compound; symmetry; case; theory; remark; result; measured
Ga3AlPAs3; R3m; -; PBE+D4; -; average electron effective mass 0.07 m0; -
W3TaS8; Cm; biaxial ε_∥ = -1%, (100) plane; PBE+D3(BJ); -; computed VBM–CBM gap 0.00 eV; -
Ta2MoCo9; R3m; -; DFT-LDA; -; V/N 11.1 Å3/atom; -
Sn2Ag3Au3; Pmm2; -; PET-MAD-S 1.6 (machine-learned potential); -; V/N 19.6 Å3/atom; -
HfO2; Pca21; +1.6% uniaxial strain along [010], other dimensions held; rev-vdW-DF2; -; computed VBM–CBM gap 4.38 eV; unstrained HfO2 (monoclinic, P21/c): band gap 5.8 eV
MgCdCo4O6; Cm; -; CHGNet 0.3.0 (machine-learned potential); not the ground state; V/N 13.0 Å3/atom; -
AlGa2ScN4; P3m1; -; DFT (PBE); -; static dielectric constant κ 11.4; -
B2 rubidium bromide; -; -; DFT (PBE); -; enthalpy of formation -1.78 eV/atom; RbBr (Fm-3m): formation enthalpy -95.9 kcal/mol (single crystal, 298 K)
zinc-blende SiGe; -; -; DFT (PBEsol); -; "unit-cell parameter a 5.541 angstrom; mass density 3.933 g/cm3; mean NN distance 2.399 angstrom"; -
niobia; Pmmn; -; r2SCAN+rVV10; -; structural energy difference relative to the I4/mmm form -189.3 meV per atom; -
B2 AgMg; Pm-3m; biaxial ε_∥ = +0.75%, (111) plane; vdW-DF-C09; -; V/N 18.0 Å3/atom; unstrained AgMg (Pm-3m): volume 16.85 Å³/atom (diffraction)
MoZrPCl; Pmm2; -; PET-OMAD-S (machine-learned potential); doubtful: it includes the strain energy of another functional's geometry; enthalpy of formation -0.73 eV/atom; -
Ag2NiSn; Pm; +0.75% biaxial strain in the (001) plane; DFT-LDA; -; electronic DOS in a window of about ±0.2 eV centered on the Fermi energy 0.430 states/eV per atom; -
NaAgGa2S4; C2/m; at 1 GPa; DFT-LDA; -; computed minimum direct band gap 1.022 eV; -
2H-aluminum monophosphide; -; -1% [1-100] uniaxial strain; PET-OMAD-S (machine-learned potential); without LO-TO splitting; highest phonon wavenumber at q = 0 (without LO–TO splitting) 435 cm⁻¹; -
A15 PtNb3; Pm-3n; -1% [110] uniaxial strain; DFT (PBEsol); -; V/N 16.8 Å3/atom; unstrained PtNb3 (Pm-3n): volume 16.96 Å³/atom (diffraction)
SrCu2O2; I41/amd; -; DFT (r2SCAN); -; "unit-cell parameter a 5.458 angstrom; cell length c 9.843 angstrom; mass density 5.590 g/cm3; mean NN distance 1.964 angstrom; minimum first-shell distance around O 1.841 angstrom; d_max from O to its first coordination shell 1.841 angstrom"; a = 5.48, c = 9.82 Å, density 5.54 g/cm³ (single crystal, X-ray density, X-ray diffraction)
CdHgSSe; P3m1; -; Stillinger-Weber (force field); -; "G_Hill 27.96 GPa; isotropic Young's modulus in the Voigt–Reuss–Hill (VRH) scheme 72.41 GPa; C11 98.19 GPa; C12 40.52 GPa; C13 37.27 GPa; C33 103.2 GPa"; -
GaIn3O6; R3; -; PBE0@PBE; -; computed minimum direct band gap 3.404 eV; -
VCrTa3C5; R3m; -; DFT (PBE); -; enthalpy of formation -0.43 eV/atom; -
Pt2MnO4; Fd-3m; -; DFT (r2SCAN); -; largest on-site spin moment 4.380 μ_B; -
Ge3Si2; R3m; -; hybrid DFT (HSE06); -; computed minimum direct band gap 1.301 eV; -
Mn2SSe; P-6m2; -; DFT (PBEsol); doubtful; enthalpy of formation -0.48 eV/atom; -
rhombohedral antimony(III) iodide; -; biaxial ε_∥ = +3%, (0001) plane; PBE+D3(BJ); -; V/N 42.0 Å3/atom; unstrained SbI3 (R-3): volume 42.20 Å³/atom (diffraction)
RuZrBa2O6; Fm-3m; -; SevenNet-0 (machine-learned potential); -; compression modulus 157 GPa; -
Zn4CdMg3O8; Pm; +3% biaxial (001) strain at constant perpendicular cell length; DFT (PBE); -; "strain energy E_s 17.71 meV per atom; avg. in-plane stress (+ = tension) 7.147 GPa"; -
Ga2PSb; R3m; -; PET-MAD-S 1.6 (machine-learned potential); -; V/N 24.4 Å3/atom; -
Ni3Co5Fe2; P3m1; -; EAM (force field); -; lowest q = 0 optical phonon frequency ν_opt (minus sign if imaginary) 38.66 cm⁻¹; -
niobium monophosphide; I4_1md; +0.8% [110] uniaxial strain; PET-OMAD-S (machine-learned potential); -; "strain energy E_s 0.950 meV per atom; uniaxial normal stress (compression negative) 2.524 GPa"; -
AlGa6P3As4; R3m; +3% strain along [11-20], no Poisson relaxation; DFT (r2SCAN); -; m_h* (harmonic average over directions) 0.191 m0; -
TiVO3; R3c; +2% biaxial strain in the (10-10) plane; PET-OMat-S+D3(BJ) (machine-learned potential); -; V/N 10.9 Å3/atom; -
InScP2; P4/mmm; -; SevenNet-l3i5 (machine-learned potential); -; V/N 20.2 Å3/atom; -